Calculated properties

Crystal & Space group & System & lab value & Functional & Remark & Result \\
\hline
La$_{3}$Te$_{2}$S & C2/m & - & - & DFT (r2SCAN) & - & volume per atom 31.1 A^3/atom \\
TaPt$_{2}$ intermetallic & Cmcm & +4.5% shear strain between [001] and [100] & - & PET-MAD-S 1.6 (machine-learned potential) & - & lowest zone-center optical phonon frequency (negative if imaginary) 58.94 cm⁻¹ \\
PbSi$_{4}$GeC$_{4}$ & Cm & - & - & DFT (r2SCAN) & - & mean density of states in a window of roughly ±0.2 eV centred on E$_{F}$ 0.124 states/eV per atom \\
VGaRu$_{2}$ intermetallic & P4/mmm & - & - & DFT (PBEsol) & - & lowest zone-center optical phonon frequency (negative if imaginary) 126.2 cm⁻¹ \\
La4Mg3Ga & R-3m & +3% uniaxial strain along [1-100] & - & HSEsol & - & volume per atom 29.6 A^3/atom \\
CsHO & Cmc2$_{1}$ & +1.5% biaxial strain in the (001) plane & - & DFT (r2SCAN) & - & a-axis length 4.398 Å; cell parameter along the b axis 11.59 Å; lattice parameter c 4.432 Å; mass density 4.410 g/cm³; mean nearest-neighbour distance 1.652 Å; shortest H nearest-neighbour distance 0.971 Å \\
Ag$_{2}$CuGaF$_{6}$ (silver copper gallium fluoride) & C2/m & - & - & hybrid DFT (HSE06) & doubtful: it relaxed to a cell whose proportions differ from the given one's by over 8% & volume per atom 14.7 A^3/atom \\
Hf$_{2}$Rh$_{2}$AsP & P$\bar{4}$m2 & - & - & DFT (r2SCAN) & - & calculated energy gap 0.96 eV \\
Pb$_{2}$SeTe & Pmm2 & +1.6% uniaxial strain along [010] & - & hybrid DFT (HSE06) & without LO-TO splitting & highest Γ-point phonon frequency 94 cm⁻¹ \\
trigonal Se & - & -1% biaxial strain in the (0001) plane & unstrained Se (P3121): a = 4.366, c = 4.954 Å (powder, X-ray diffraction reference card) & r2SCAN+D3(BJ) & doubtful: two programs disagree under rev-vdW-DF2 & lattice parameter c 5.045 Å; mean nearest-neighbour distance 2.387 Å; shortest Se nearest-neighbour distance 2.387 Å; largest Se–ligand distance in the first coordination shell 2.387 Å \\
CaPdP2O6 & R3 & - & - & MACE-MPA-0 (machine-learned potential) & - & lowest zone-center optical phonon frequency (negative if imaginary) 79.17 cm⁻¹ \\
Ti$_{6}$Nb$_{2}$VZn$_{3}$ intermetallic & Cmmm & -2.4% biaxial strain in the (001) plane & - & DFT (r2SCAN) & - & volume per atom 15.8 A^3/atom \\
Pt$_{2}$CuGa intermetallic & P4/mmm & - & - & DFT (r2SCAN) & - & E$_{f}$ -0.52 eV/atom \\
Zr$_{5}$Cr intermetallic & Cmmm & - & - & hybrid DFT (HSE06) & - & volume per atom 22.2 A^3/atom \\
Mg$_{4}$Bi$_{2}$AsPO$_{12}$ & Amm2 & - & - & DFT (PBEsol) & without LO-TO splitting & highest Γ-point phonon frequency 1088 cm⁻¹ \\
NbRuAs (niobium ruthenium arsenide) & F$\bar{4}$3m & - & - & hybrid DFT (HSE06) & - & CBM effective mass 0.30 m₀ \\